Calculated properties

[SevenNet-0 (machine-learned potential)] orthorhombic WO3 in Pbcn (remark: without LO-TO splitting): highest zone-center phonon frequency = 1059 cm⁻¹
[r²SCAN] PtRhMo2 in Pmmm: volume = 14.8 Å³ per atom
[HSE06] CuAlTe2 in R3m, +4.5% uniaxial strain along [1-100], other dimensions held: energy relative to the unstrained cell = 14.72 meV/atom, uniaxial stress, positive in tension = 3.645 GPa
[rSCAN] Pd2Au in Fm-3m: volume = 19.1 Å³ per atom
[PBEsol+D3(BJ)] N2O in Pnma, at a pressure of 4 GPa: theoretical smallest direct gap = 5.601 eV
[RPA@r2SCAN] B2 CuPd in Pm-3m: formation energy = -0.16 eV per atom [lab value: formation enthalpy -25.3 kJ/mol]
[PET-OMat-S+D3(BJ) (machine-learned potential)] chalcopyrite InLiSe2 in I-42d: formation energy = -0.87 eV per atom
[PBEsol] SrCa2Cu in P4mm, on the lattice of SrCa2Au: resistivity at 300 K = 22.3 μΩ cm
[r²SCAN] Sn2MgCaO6 in R3: static dielectric constant = 10.3
[HISS+SOC] RhCu3 in P-6m2: volume = 12.5 Å³ per atom
[PBEsol] Ca4GeS5 in I4: density = 2.972 g/cm³, mean distance to the nearest neighbour = 2.717 Å, lattice constant a = 8.853 Å, lattice constant c = 5.608 Å, mean distance from the S site to its 6 nearest neighbours = 2.803 Å
[PET-OMat-S (machine-learned potential)] MoTi5Sb2 in P-4m2: shear modulus (Hill average) = 48.99 GPa, Young's modulus (Hill average) = 130.4 GPa, elastic constant C11 = 200.9 GPa, elastic constant C12 = 97.36 GPa, elastic constant C13 = 80.02 GPa, elastic constant C33 = 244.9 GPa
[r2SCAN+D3(BJ)-ATM] CsTlO2 in R-3m (remark: without LO-TO splitting): highest zone-center phonon frequency = 416 cm⁻¹
[HSE06] AuMo4C2As in P-6m2, constrained to the Ta4AuC2As lattice: density of states within about 0.2 eV of the Fermi level = 0.474 states/eV per atom
[r²SCAN] AlIn3Sb4 in R3m: density = 5.287 g/cm³, mean distance to the nearest neighbour = 2.771 Å, lattice constant a = 4.567 Å, lattice constant c = 44.77 Å, mean distance from the Sb site to its 4 nearest neighbours = 2.798 Å
[PET-OMAD-S (machine-learned potential)] InAl3AsBi3 in R3m: bulk modulus = 43 GPa
[LDA] Zn3Rh3Ir3VTa2 in Imm2 (remark: doubtful: it includes the strain energy of another functional's geometry): energy of mixing from TaIrRhZn and VIrRhZn in the I-4m2 structure = 0.752 meV/atom
[r²SCAN] RhP in Cmcm: theoretical band gap = 0.00 eV [lab value: RhP (phase not stated): band gap 0 eV (a metal, no gap)]
[r²SCAN] Pb4SSeTe2 in P3m1: formation energy = -0.44 eV per atom
[r²SCAN] Zr4ZnSn in I422: resistivity from phonons at 300 K (in the basal plane) = 94.03 μΩ cm, resistivity from phonons at 300 K (along c) = 35.90 μΩ cm, electron-phonon coupling constant λ = 0.500, electrons' mean free path at 300 K = 3.030 nm
[r²SCAN] MgZnCdSnSe4 in I-4: hole mass (harmonic mean over directions) = 1.061 m_e
[r²SCAN] Pt2Nb5Ta3 in Amm2: density of states within about 0.2 eV of the Fermi level = 1.049 states/eV per atom
[vdW-DF3-opt2] ZnSe in R3m: theoretical band gap = 1.18 eV [lab value: ZnSe (sphalerite, F-43m): band gap 2.58 eV (at Γ)]
[HSE06+D3(BJ)] SnPdSe4 in C2/m: theoretical smallest direct gap = 0.667 eV